When PdSe (Fm-3m) is calculated with SevenNet-l3i5 (machine-learned potential), the volume is 19 Å³/atom. In the lab, PdSe (P42/mbc) shows a volume of 19.50 Å³/atom (153 K, diffraction). When Pt<sub>2</sub>SnSe<sub>6</sub> (P-3m1) (+1% (0001) biaxial strain) is calculated with rev-vdW-DF2, the volume is 23 Å³/atom. When AuCuSn2 (P-3m1) is calculated with GGA-PBEsol, the volume is 20 Å³/atom. We ran GGA-PBE on SnHgSe2 (P4/mmm) (at 1.5 GPa) and found that its volume is 25 Å³/atom. We ran r2SCAN+D3(BJ) on wurtzite AlN (P63mc) and found that its volume is 10 Å³/atom. In experiments on AlN (P63mc), the volume is 10.43 Å³/atom (diffraction). When stishovite (SiO<sub>2</sub>) (under an applied pressure of 12 GPa) is calculated with GGA-PBE, the volume is 8 Å³/atom. When SiO2 (P42/mnm) at ambient pressure is measured, the volume is 7.77 Å³/atom (diffraction). When Ti<sub>3</sub>SrBa<sub>2</sub>O<sub>9</sub> (Pmm2) is calculated with SevenNet-l3i5+D3(BJ) (machine-learned potential), the volume is 13 Å³/atom. We ran PET-OMAD-S (machine-learned potential) on BaPO<sub>3</sub> (P2<sub>1</sub>/c) (-1.5% [100] uniaxial strain) and found that its volume is 17 Å³/atom.